formula & symmetry & case & functional & result & observed \\
\hline
Al2GaN3 & P3m1 & Cd_Ga center (site 2 of 2), 1 in 8 & DFT (PBE) & lattice constant a 3.166 Å; length of lattice vector c 15.45 Å; ⟨dNN⟩ (dopant site, 4-fold coordination) 2.163 Å; ΔV/V (per-atom volumes) 1.520 % & - \\
fluorite-type CoSi2 & Fm-3m & - & DFT (PBEsol) & lattice constant a 5.313 Å; ρ_calc 5.097 g/cm3; average nearest-neighbor distance 2.301 Å; minimum interatomic distance 2.301 Å & a = 5.356 Å (CaF2 structure, 298 K), density 4.94 g/cm³ (fluorite, pycnometry) \\
B2 CoFe & Pm-3m & - & DFT (PBEsol) & lattice constant a 2.803 Å; ρ_calc 8.657 g/cm3; average nearest-neighbor distance 2.427 Å; minimum interatomic distance 2.427 Å & a = 2.856 Å (wairauite), density 8.23 g/cm³ (wairauite, calculated from X-ray cell) \\
B2 AlRu & - & Sc_Al center, 12.5% Sc & DFT (PBEsol) & lattice constant a 3.003 Å; ⟨dNN⟩ (dopant site, 8-fold coordination) 2.658 Å; ΔV/V (per-atom volumes) 2.735 % & - \\
ordered In0.5Ga0.5N & P3m1 & Zn_In center, 1 in 9 & DFT (PBE) & lattice constant a 3.372 Å; length of lattice vector c 5.556 Å; ⟨dNN⟩ (dopant site, 4-fold coordination) 2.041 Å; ΔV/V (per-atom volumes) -1.637 % & - \\
Ge3Si2Sn & I-4m2 & - & DFT (PBE) & lattice constant a 4.092 Å; length of lattice vector c 17.51 Å & - \\
Pt2Ru3 & I4/mmm & under -0.8% of biaxial strain in the (001) plane & DFT (PBE) & lattice constant a 2.698 Å; length of lattice vector c 19.75 Å & - \\
Al2O4Zn & Cmcm & Cu_Zn center, 1 in 6 & DFT (PBEsol) & lattice constant a 2.782 Å; b 9.200 Å; length of lattice vector c 9.517 Å; ⟨dNN⟩ (dopant site, 6-fold coordination) 2.164 Å; ΔV/V (per-atom volumes) 0.080 % & - \\
AgS3Ta & Cmcm & - & DFT (PBE) & lattice constant a 3.393 Å; b 14.32 Å; length of lattice vector c 7.778 Å & a = 3.376, b = 14.061, c = 7.749 Å (diffraction, on the paper's own axes) \\
3R graphite (C) & - & - & rev-vdW-DF2 & lattice constant a 2.466 Å; length of lattice vector c 9.944 Å; ρ_calc 2.286 g/cm3; average nearest-neighbor distance 1.424 Å; mean interlayer distance 3.315 Å & a = 2.461, c = 10.061 Å (graphite β, rhombohedral, hexagonal axes); C (lonsdaleite (hexagonal diamond), P63/mmc): density 3.51 g/cm³ (calculated density) \\
ordered InP0.5Sb0.5 & P3m1 & Hg_In center (next to 3 P and 1 Sb), 1 in 18 & DFT (PBEsol) & lattice constant a 4.341 Å; length of lattice vector c 7.267 Å; ⟨dNN⟩ (dopant site, 4-fold coordination) 2.651 Å; ΔV/V (per-atom volumes) -0.588 % & - \\
GaGe2SbTe5 & P3m1 & As_Te center (next to 3 Ga), 20% As & rev-vdW-DF2 & lattice constant a 4.147 Å; length of lattice vector c 16.32 Å; ⟨dNN⟩ (dopant site, 3-fold coordination) 2.536 Å; ΔV/V (per-atom volumes) -4.878 % & - \\